Compound	Space group	Case	Method	Remark	Result	expt.
V₂Se₃Te	#160	-	r2SCAN+rVV10	-	elastic constant C13 16.01 GPa; elastic constant C33 41.25 GPa; elastic constant C44 13.25 GPa; largest spin moment on one atom 1.205 μB; Poisson's ratio (Hill average) 0.254	-
C₁₂H₁₀Cl₂HgN₂O₄	#2	under an applied pressure of 1 GPa	r2SCAN+D3(BJ)-ATM	-	theoretical band gap 2.34 eV	-
BaYAg₄	#216	with the lattice vectors of BaYPt₄	LDA (VWN)	-	density of states within about 0.2 eV of the Fermi level 0.794 states/eV per atom	-
RaMgSbH	P3m1	-	PBEsol	-	bulk modulus 35 GPa	-
Ta5W4Al	P4/mmm	-	r2SCAN	-	bulk modulus 233 GPa	-
IrSnTe	#14	-	r2SCAN+rVV10	-	median energy of the optical transitions 3.100 eV	-
Nb8CuNi3Ga12	R-3m	-	PET-OMat-S (machine-learned potential)	without LO-TO splitting	top optical phonon 335 cm⁻¹	-
Lu₃ScGe₄	#8	-	r2SCAN+rVV10	-	theoretical band gap 0.00 eV	-
B2 MnRh	-	-	HSE06	-	net moment 2.38 μB per atom	-
AgInTe₂	#156	-	PET-OMAD-S (machine-learned potential)	without LO-TO splitting	top optical phonon 182 cm⁻¹	AgInTe2 (I-42d): highest zone-centre phonon = 168 cm⁻¹ (far-infrared reflectivity)
IrAgCu₂Ga₄	#156	-	PBEsol	-	density of states within about 0.2 eV of the Fermi level 0.227 states/eV per atom	-
HfVMoGa₄	#119	-	r2SCAN	-	density 9.243 g/cm³; mean distance to the nearest neighbour 2.586 Å; lattice constant a 6.445 Å; lattice constant c 5.226 Å; mean distance from the Hf site to its 4 nearest neighbours 2.771 Å	-
Mo₄CrSi₃	#140	biaxially strained by +1% in the (100) plane	GAM	-	theoretical band gap 0.00 eV	-
C4HN5	P21/c	+1% uniaxial strain along [100]	evGW0@r2SCAN	-	theoretical band gap 7.23 eV	-
In₅AlGa₂PAs₇	#6	biaxially strained by -1.5% in the (100) plane	evGW@r2SCAN	-	theoretical band gap 0.89 eV	-
Sr₂Ca₂SbBiSe	#107	with the lattice vectors of Ba₂Ca₂SbBiSe	r2SCAN	-	theoretical band gap 1.17 eV	-